| Crystal | Space group | Functional | Volume [Å³/atom] | lab value |
|---|---|---|---|---|
| monoclinic SiO2 | C2/m | r²SCAN+rVV10 | 13.8 | SiO2 (P3221): volume 12.56 Å³/atom (diffraction) |
| trigonal Al6Ir12HfSc5 | P-3m1 | r2SCAN | 15.0 | - |